{"formula": "Al8As7Sb", "sg": "Pm", "case": "+2% biaxial strain in the (001) plane", "xc": "DFT-PBEsol", "lowest optical-branch frequency at the BZ center (negative for an imaginary mode) [1/cm]": 54.73}
{"formula": "omega-titanium", "xc": "CHGNet 0.3.0 (machine-learned potential)", "remark": "without LO-TO splitting", "highest optical phonon frequency at Γ [1/cm]": 81}
{"formula": "zirconium orthosilicate (ZrSiO4)", "sg": "P-421m", "measured": "ZrSiO4 (I41/amd): volume = 10.97 Å³/atom (diffraction)", "xc": "DFT-PBEsol", "volume [A^3/atom]": 10.2}
{"formula": "HfTiCSi", "sg": "Pmn21", "case": "+2.4% biaxial strain in the (001) plane", "xc": "DFT-PBEsol", "volume [A^3/atom]": 14.1}
{"formula": "β-quartz silicon dioxide", "case": "-3.6% uniaxial strain along [1-100], other dimensions held", "xc": "PW91", "remark": "doubtful", "orientationally averaged effective hole mass (harmonic average) [mₑ]": 2.429}
{"formula": "Cu2ScGaO4", "sg": "P-3m1", "xc": "DFT-PBE", "ε(0)": 12.3}
{"formula": "WMoS2Se2", "sg": "P3m1", "case": "+3% biaxial strain in the (0001) plane, other dimensions held", "measured": "WMoS2Se2 (alloy, P63/mmc): optical gap = 1.74 eV (nanostructure, UV-Vis absorbance)", "xc": "HSE06@PBE", "theoretical smallest valence-to-conduction band gap at the same k-point [eV]": 1.782}
{"formula": "K3LiGe4", "sg": "Pnma", "xc": "PBE+D3(BJ)", "remark": "doubtful", "orientationally averaged effective hole mass (harmonic average) [mₑ]": 0.720}
{"formula": "B2PN", "sg": "P-4m2", "xc": "DFT (LDA)", "electron effective mass m* [mₑ]": 0.23}
{"formula": "Cs2AgInI6", "sg": "Fm-3m", "xc": "DFT-HSE06", "theoretical smallest valence-to-conduction band gap at the same k-point [eV]": 0.198}
{"formula": "SiSn", "sg": "Cm", "xc": "DFT-PBE", "lattice parameter along the a axis [Å]": 10.34, "lattice constant b [Å]": 10.91, "c-axis length [Å]": 3.136, "calculated density [g/cc]": 5.511, "average nearest-neighbor distance [Å]": 2.642, "conventional unit cell angle β [deg]": 90.47}
{"formula": "1T-ZrSe2", "sg": "P-3m1", "xc": "DFT (LDA)", "B0 [GPa]": 40}
{"formula": "ZrNi2Cu5Al5", "sg": "Imm2", "xc": "DFT-PBE", "largest single-site spin moment (m_max) [μ_B]": 0.000}
{"formula": "Ga4Al2PAs5", "sg": "Cm", "case": "+3% biaxial strain in the (100) plane", "xc": "GFN1-xTB (tight binding)", "strain energy Es [meV atom⁻¹]": 14.82, "mean biaxial stress (tension positive) [GPa]": 3.327}
{"formula": "wurtzite aluminum antimonide", "xc": "DFT-PBEsol", "lowest optical-branch frequency at the BZ center (negative for an imaginary mode) [1/cm]": 44.10}
{"formula": "NaSbTe2", "sg": "P4/mmm", "xc": "PBE+D3(BJ)", "ΔEf [eV per atom]": -0.36}
{"formula": "full-Heusler NbFe2Al", "case": "+1.5% biaxial strain in the (001) plane", "xc": "DFT-PBEsol", "strain energy Es [meV atom⁻¹]": 7.399, "mean biaxial stress (tension positive) [GPa]": 6.572}
{"formula": "K2OsI5Br", "sg": "I4mm", "xc": "DFT-PBE", "ΔEf [eV per atom]": -0.75}
{"formula": "Lu2CoAl3", "sg": "P63/mmc", "xc": "DFT-PBE", "net magnetization [μB per atom]": 0.00}
{"formula": "MgZnO2", "sg": "P3m1", "case": "-0.75% uniaxial strain along [0001]", "xc": "PET-OMat-S (machine-learned potential)", "strain energy Es [meV atom⁻¹]": 0.248, "longitudinal stress in uniaxial tension (+) or compression (−) [GPa]": -0.848}
{"formula": "TiNb7", "sg": "P2/m", "xc": "DFT-r2SCAN", "volume [A^3/atom]": 17.8}
{"formula": "Al3P2As", "sg": "P3m1", "xc": "DFT-PBEsol", "calculated density [g/cc]": 2.836, "average nearest-neighbor distance [Å]": 2.382, "lattice parameter along the a axis [Å]": 3.917, "c-axis length [Å]": 9.597, "avg. NN distance at the Al site (4 neighbors) [Å]": 2.399}
{"formula": "GST124 (GeSb2Te4)", "case": "atomically thin sheet, -0.75% biaxial strain in its plane", "xc": "DFT-PBE", "remark": "doubtful", "electron affinity [eV]": 4.12}
{"formula": "LaMoP3", "sg": "Ama2", "xc": "SevenNet-0 (machine-learned potential)", "remark": "doubtful: it relaxed to a cell whose proportions differ from the given one's by over 8%; without LO-TO splitting", "highest optical phonon frequency at Γ [1/cm]": 388}